First-principles data

compound, symmetry, case, experimental value, method, remark, result
HfZr2Se6, P-31m, "P-31m site ordering, fraction of unlike pairs = 33%", -, rev-vdW-DF2, -, cell volume per atom 25.2 Å³ per atom
Mn6C2O, P4_2/mnm, -, -, GGA-PBEsol, -, min. optical phonon freq. at Γ (imag. as negative) -69.42 cm-1
MgLu2S3, P-3m1, -, -, GGA-PBEsol, -, cell volume per atom 18.4 Å³ per atom
HfSeI2, R3m, -, -, vdW-DF2, doubtful, directionally averaged hole effective mass (harmonic mean) 2.450 m_e
PtAg3, P6_3/mmc, starting from the Cmcm structure, -, r²SCAN+SOC, -, cell volume per atom 18.2 Å³ per atom
CoAu5, P4/mmm, "biaxial ε∥ = +1.5%, (001) plane", -, GGA-PBEsol, -, cell volume per atom 16.1 Å³ per atom
CdHg3ZnTe5, R3m, -, -, DFT-LDA, -, enthalpy of formation -0.17 eV atom⁻¹
TiCoIrCu, P4222, -, -, r²SCAN, -, enthalpy of formation -0.31 eV atom⁻¹
MgCuSTe, P4/mmm, under 4.5 GPa, -, SCAN, -, cell volume per atom 18.6 Å³ per atom
cubic antiperovskite Ba3SnO, -, -, volume 32.34 Å³/atom (diffraction), GGA-PBEsol, -, cell volume per atom 31.3 Å³ per atom
BaSc2FeO6, R-3, -, -, WC, -, calculated electronic band gap 0.00 eV
LaFe2Pb, P6_3/mmc, -, -, GGA-PBEsol, -, K0 78 GPa